Task: estimate the rSCAN result for SnY2CaO (P4/mmm).
Answer: energy of formation -1.64 eV/atom

Q: What does GGA-PBEsol give for Li2MgSnSe4 (P2/m)?
A: The bulk modulus is 44 GPa.

Q: What does r²SCAN give for PtNi (C2/m)?
A: The lattice constant a is 4.681 Å, the lattice constant b is 2.701 Å, the lattice constant c is 4.513 Å, the density is 15.74 g/cm³, the mean distance to the nearest neighbour is 2.630 Å and the mean distance from Pt to its 12 nearest neighbours is 2.666 Å.

Task: estimate the RPA@r2SCAN result for delafossite CuScO2 (R-3m).
Answer: energy of formation -2.64 eV/atom

Task: estimate the HSE06 result for Y6InBiO2 (Fm-3m) (+1% uniaxial strain along [110]).
Answer: volume 21.9 Å³/atom

Task: estimate the HSE06 result for BiNbBaO6 (P312).
Answer: mean electron mass 0.54 m_e

Task: estimate the MS1 result for AuFrSe (Cmcm).
Answer: volume 42.5 Å³/atom

Q: What does BEEF-vdW give for ordered Fe3Sn0.5Ge0.5 (P4/mmm) (keeping the Fe6AlGe lattice)?
A: The calculated band gap is 0.00 eV.

Q: What does GGA-PBEsol give for Co2Mo (Immm) (under biaxial strain of +3% in the (001) plane)?
A: The volume is 12.2 Å³/atom.

Q: What does GGA-PBEsol give for GeSn2 (P3m1) (+4.5% [0001] uniaxial strain)?
A: The volume is 31.5 Å³/atom.

Q: What does LAK give for MgCd2STe2 (Imm2) (remark: doubtful: it includes the strain energy of another functional's geometry)?
A: The energy of formation is -0.86 eV/atom.

Q: What does r²SCAN give for LiCl2 (P-1) (remark: doubtful)?
A: The calculated smallest direct gap is 3.060 eV.

Q: What does GW (G₀W₀@HSE06) give for VTl3O4 (Imm2) (remark: doubtful: the step to a band edge, which was taken from another method's bands, may not hold here)?
A: The calculated band gap is 3.76 eV.

Q: What does r²SCAN give for Ti4AlAsN2 (P-6m2)?
A: The resistivity from phonons at 300 K (in the basal plane) is 35.83 μΩ cm, the resistivity from phonons at 300 K (along c) is 45.75 μΩ cm, the electron-phonon coupling constant λ is 0.362 and the electrons' mean free path at 300 K is 6.442 nm.

Task: estimate the LDA result for rutile PbO2 (ε_biax = +2.4% in the (100) plane, all other strains zero) (remark: without LO-TO splitting).
Answer: top optical phonon 585 cm-1
Experiment gives unstrained PbO2 (P42/mnm) a highest zone-centre phonon of 653 cm⁻¹ (Raman).

Q: What does r²SCAN give for TiCo2ZnGe2 (P-3m1)?
A: The energy of formation is -0.20 eV/atom.